Calculated properties

MACE-MPA-0 (machine-learned potential) gives GeSc$_2$S$_4$ (I$\bar{4}$m2, tetragonal) an average volume per atom of 20.9 Å³ per atom.
GGA-PBEsol predicts that Ruddlesden-Popper Ba2PbO4 (I4/mmm) has an average volume per atom of 17.5 Å³ per atom. When Ba2PbO4 (I4/mmm) is measured, the volume is 17.53 Å³/atom (diffraction).
PBE+D3 predicts that MgZnSiGeO$_6$ (R3, rhombohedral) has an average volume per atom of 9.6 Å³ per atom.
PET-OMAD-S (machine-learned potential) gives YScInN3 (Imm2) an average volume per atom of 12.7 Å³ per atom.
PET-MAD-S 1.6+D3(BJ) (machine-learned potential) gives ordered Al$_{0.75}$Ga$_{0.25}$As (P$\bar{4}$3m, cubic) an average volume per atom of 22.6 Å³ per atom.
r²SCAN gives Nb6AlIn (Pm-3) an average volume per atom of 18.0 Å³ per atom.
PET-OMat-S (machine-learned potential) predicts that MgCo$_6$Si$_2$Ge$_4$ (P$\bar{6}$m2, hexagonal) has an average volume per atom of 12.8 Å³ per atom.
GGA-PBEsol gives La4AgHgCu2Sb8 (I-42m) an average volume per atom of 25.4 Å³ per atom.